Zr3V3O (Fd-3m): calculated and measured properties

### Volume
| source | value | notes |
|---|---|---|
| DFT (r2SCAN) | 15.94 Å³/atom | calculated |
| lab | 16.09 Å³/atom | diffraction |

### Band gap
| source | value | notes |
|---|---|---|
| DFT (r2SCAN) | 0.00 eV | calculated |
| lab | 0 eV | E9_3, a metal, no gap |